Simulation summary

Compound	Space group	System	Method	Remark	Result	lab value
PbMgSeTe	R3m	-	GGA-PBEsol	-	electron effective mass 0.22 m₀	-
TiNbRu2	Fm-3m	P = 5 GPa	GGA-PBEsol	-	a-axis lattice constant 6.146 Å; mass density 9.809 g/cm³; average nearest-neighbour interatomic distance 2.661 Å; shortest bond length from Nb to its first coordination sphere 2.661 Å; d_max from Nb to its first coordination shell 2.661 Å; ΔV/V_0 -1.937 %	-
ZrSnSi2O8	Immm	-1.5% biaxial strain parallel to (001)	rigid-ion Morse (force field)	-	atomic volume 10.1 Å³/atom	-
InMnO3	P6_3/mmc	-	GGA-PBEsol	doubtful: it includes the strain energy of another functional's geometry	formation enthalpy -1.61 eV per atom	-
MoSeTe	-	sheet, uniaxial Δa/a_0 = +3% at fixed transverse dimensions, with a the shortest lattice vector	GGA-PBE	without LO-TO splitting	highest-frequency Γ mode without LO–TO splitting 311 1/cm	-
ordered Mg0.75Cd0.25	Pm-3m	constrained to the Mg3Tm lattice	PBE+U	-	DOS near E_F (about ±0.2 eV) 0.524 states/eV per atom; average Fermi velocity 10.60 10⁵ m/s; Voigt–Reuss–Hill shear modulus 7.02 GPa; modulus of elasticity (Hill average) 18.09 GPa; elastic stiffness constant C11 24.03 GPa; elastic stiffness constant C12 9.30 GPa	-
AgAlO2	Pna21	-1.2% biaxial strain in the (010) plane	GGA-PBEsol	without LO-TO splitting	highest-frequency Γ mode without LO–TO splitting 863 1/cm	unstrained AgAlO2 (3-layer polytype, R-3m): highest zone-centre phonon = 711 cm⁻¹ (powder, Raman)
antifluorite dicopper telluride	-	-	rVV10	doubtful	DOS near E_F (about ±0.2 eV) 0.075 states/eV per atom	-
Ca2ZrTiO6	I4/m	-	PBE+U	doubtful	electron effective mass 1.09 m₀	-
zinc monoselenide (ZnSe)	P4/nmm	-1.5% biaxial strain parallel to (001)	PBE+D3(BJ)	-	atomic volume 21.4 Å³/atom	unstrained ZnSe (F-43m): volume = 22.76 Å³/atom (diffraction)
AuSn8Sb	C222	-	GGA-PBEsol	-	atomic volume 27.3 Å³/atom	-
YSc2InN4	P4mm	-	GGA-PBE	-	atomic volume 12.8 Å³/atom	-
Mn2PI	Cm	-3% uniaxial strain along [100]	r²SCAN	doubtful	electron effective mass 0.68 m₀	-
NaGa4	I4/mmm	uniaxial strain ε = +1% along [001]	r²SCAN	-	DOS near E_F (about ±0.2 eV) 0.180 states/eV per atom; strain energy 0.784 meV per atom; uniaxial tensile stress (negative in compression) 1.243 GPa	-
WC-type molybdenum mononitride	P-6m2	-	RPBE	-	DOS near E_F (about ±0.2 eV) 0.572 states/eV per atom; average Fermi velocity 6.022 10⁵ m/s	-
Pb2HfRuO6	P4/mmm	P = 9 GPa	r²SCAN	-	DOS near E_F (about ±0.2 eV) 0.204 states/eV per atom; spin polarization around the Fermi energy -89.96 %; largest single-site spin moment (m_max) 1.105 Bohr magnetons	-
Pb2SnTiO6	Amm2	+1% biaxial strain parallel to (001)	GGA-PBEsol	-	d_max from Ti to its first coordination shell 2.182 Å; strain perpendicular to the (001) plane -1.367 %	-
YAlSe3	P63/mmc	-	GGA-PBEsol	-	atomic volume 25.1 Å³/atom	-
aluminum orthotantalate (AlTaO4)	Cmmm	P = 3 GPa	GGA-PBEsol	-	atomic volume 10.2 Å³/atom	AlTaO4 (C2/m) at ambient pressure: volume = 11.73 Å³/atom (diffraction)
Al3AsSb2	I-4m2	-	WC	-	lowest zone-center optical phonon frequency (negative if imaginary) 59.55 1/cm	-
V3S4Se2	P-3m1	-	rVV10	-	atomic volume 18.8 Å³/atom	-
ZrTaF6	Fm-3m	-	r²SCAN	-	atomic volume 17.9 Å³/atom	-
CaAu2Si2	I4/mmm	-	DFT-LDA	-	DOS near E_F (about ±0.2 eV) 0.281 states/eV per atom	-
Be2Ta	Fd-3m	P = 9 GPa	GGA-PBEsol	-	atomic volume 10.8 Å³/atom	-